Calculated properties

With r2SCAN meta-GGA, we obtain for ScOs2 (P63/mmc) a ρ_calc of 14.23 g/cc, a mean nearest-neighbour distance of 2.693 angstrom, a minimum first-shell distance around Os of 2.487 angstrom and a d_max from Os to its first coordination shell of 3.079 angstrom.

Calculations on cubic Pb2SnTiO6 (#225) (pressure: 3 GPa) with HSE06 hybrid DFT yield a computed E_gap of 4.29 eV.

With rVV10, we obtain for monoclinic BiSbAs2O8 (#6) (remark: without LO-TO splitting) a highest optical phonon frequency at Γ of 835 cm⁻¹.

With HSE06@PBE, we obtain for orthorhombic Ta2O5 (#25) a computed lowest direct bandgap of 4.454 eV. In the lab, Ta2O5 (Amm2) shows a band gap of 4.0 eV (powder, diffuse reflectance).

With PET-OMAD-S (machine-learned potential), we obtain for trigonal InB2AlN4 (#156) a volume of 9.2 Å^3/atom.

With DFT-LDA, we obtain for trigonal GeSi2C3 (#156) (remark: doubtful: it includes the strain energy of another functional's geometry) an E_f of 0.56 eV atom⁻¹.

Calculations on hexagonal LiCu2 (#191) with r2SCAN meta-GGA yield a ρ_calc of 6.014 g/cc, a mean nearest-neighbour distance of 2.424 angstrom, a lattice parameter a of 4.185 angstrom, a lattice constant c of 2.440 angstrom and an average Li-site bond length (12 nearest neighbors) of 2.662 angstrom.

With DFT (PBE), we obtain for monoclinic IrAgCdSn (#4) (+1.6% biaxial strain parallel to (100), zero out-of-plane strain) a N(E) within ~0.2 eV of EF of 0.257 states/eV per atom, a strain energy of 5.305 meV per atom and a half-trace of the in-plane stress tensor (compression negative) of 2.833 GPa.

With r2SCAN meta-GGA, we obtain for monoclinic CaVAsO6 (#8) ((001) plane strained biaxially by +1%) a d_max from O to its first coordination shell of 1.966 angstrom.

With DFT (PBE), we obtain for monoclinic NbTiGeSi3 (#5) an E_f of -0.49 eV atom⁻¹.

With DFT (PBEsol), we obtain for monoclinic Cu2GeTe3 (#9) an average Te-site bond length (4 nearest neighbors) of 2.575 angstrom.

Calculations on AgCu2Au (P3m1) with MACE-MPA-0 (machine-learned potential) yield a stiffness matrix element C44 of 26.88 GPa, a VRH Poisson's ratio of 0.371, a longitudinal wave velocity of the polycrystalline aggregate of 3.658 km s⁻¹, a transverse sound velocity vt of the polycrystalline aggregate of 1.657 km s⁻¹ and a Debye temperature ΘD from the average sound velocity of 223.9 K.

Calculations on LiCaHfNbO6 (F-43m) with DFT (PBEsol) yield a ρ_calc of 5.365 g/cc, a mean nearest-neighbour distance of 2.144 angstrom, a lattice parameter a of 8.005 angstrom and an average Li-site bond length (12 nearest neighbors) of 2.831 angstrom.

With PBE+D3(BJ), we obtain for Sn2PtSe6 (P-3m1) (+1.2% uniaxial strain along [11-20]) a strain energy of 0.832 meV per atom and an applied uniaxial stress (σ > 0 for tension) of 1.016 GPa.

Calculations on orthorhombic Al4P2BiSb (#25) (under uniaxial strain of +2.4% in the [010] direction, other dimensions fixed) with DFT-LDA (remark: doubtful: the gap is so narrow that the bands may be crossed or inverted) yield a computed lowest direct bandgap of 0.089 eV.

With DFT-LDA, we obtain for trigonal ScInGa2O6 (#164) an effective mass of electrons of 0.28 m₀.